{"compound": "yttrium orthoniobate (YNbO4)", "space_group": "P-4m2", "method": "LAK", "volume [Å³/atom]": 12, "measured": "YNbO4 (C2/c): volume = 12.36 Å³/atom (diffraction)"}
{"compound": "ScGaTa2O8", "space_group": "Imm2", "method": "GGA-PBE", "volume [Å³/atom]": 12}
{"compound": "CdMg2ZnO4", "space_group": "Amm2", "method": "GGA-PBEsol", "volume [Å³/atom]": 13}
{"compound": "AgAuCd2Sb2", "space_group": "R3m", "method": "PET-OMat-S (machine-learned potential)", "remark": "doubtful: it relaxed to a cell whose proportions differ from the given one's by over 8%", "volume [Å³/atom]": 25}